With r²SCAN, we obtain for Bi₂In₄SeS (I4̄m2, tetragonal) a volume per atom of 27 Å³/atom.

Calculations on IrTa₂ (I4/mmm, tetragonal) with PET-OMat-S (machine-learned potential) yield a formation enthalpy of -0.4 eV atom⁻¹.

With HSE06+D3(BJ), we obtain for C7H11NO4 (P21) a volume per atom of 8 Å³/atom. Experiment gives it a volume of 8.09 Å³/atom (100 K, diffraction).

With GGA-PBEsol, we obtain for brookite (TiO₂) (sheared by +2.25% between the [001] and [010] axes) a theoretical energy band gap of 2.4 eV. As measured, unstrained TiO2 (brookite, Pbca) has a band gap of 3.23 eV.

With HSE06, we obtain for WSr₃O₆ (C2/m, monoclinic) a volume per atom of 15 Å³/atom.

Calculations on La2Rh3Al (R-3m) with WC yield a DOS within ~0.2 eV of E_F of 0.413 states/eV per atom.

With GGA-PBEsol, we obtain for MnFe2In (P4/mmm) a lowest zone-centre optic mode frequency (negative when imaginary) of 139.2 cm-1.

With PET-MAD-S 1.6 (machine-learned potential), we obtain for InAlSr₆O₂ (Fm3̄m, cubic) ((001)-plane biaxial strain: -1.5%) an E_strained − E_unstrained of 3.142 meV/atom and a half-trace of the in-plane stress tensor (compression negative) of -1.225 GPa.